1. K4Fe(CN)5 in Cm: r²SCAN volumetric mass density 1.86 g/cm^3, energy above the convex hull of competing phases 235 meV atom⁻¹, atomisation energy per atom 4.85 eV/atom
2. barium silver hydride (BaAgH3) in Pm-3m: HSE06 formation enthalpy -0.31 eV/atom
3. TaO2F in P21/c: r²SCAN+rVV10 volumetric mass density 7.82 g/cm^3, atomisation energy per atom 6.97 eV/atom
4. Y-Co-Ga compound YCoGa in Pnma: r²SCAN formation enthalpy -0.46 eV/atom
5. magnesium molybdenum selenide (MgMo6Se8) in R-3: r²SCAN volumetric mass density 6.61 g/cm^3, atomisation energy per atom 4.39 eV/atom, electronic DOS g(EF) 0.548 per eV per atom
6. nickel molybdenum oxide (NiMoO4) in I41md: r²SCAN+U maximum local magnetic moment 1.67 μ_B, saturation magnetic polarisation Js 0.36 T, energy of the lowest non-ferromagnetic order relative to the ferromagnetic state 1.3 meV per magnetic atom; vs experimental value: NiMoO4 (C2/m): ordered moment = 1.45 μB (for Ni, 1.5 K, neutron powder diffraction)
7. Mn-Fe-Co compound Mn3Fe5Co8 in P4/mmm: r²SCAN cell volume per atom 11.5 Å^3/atom
8. magnesium gallium sulfide (MgGa2S4) in P-3m1: DD-r²SCANH with spin-orbit coupling DD-r²SCANH Eg(min. direct) − Eg(fundamental) 0.00 eV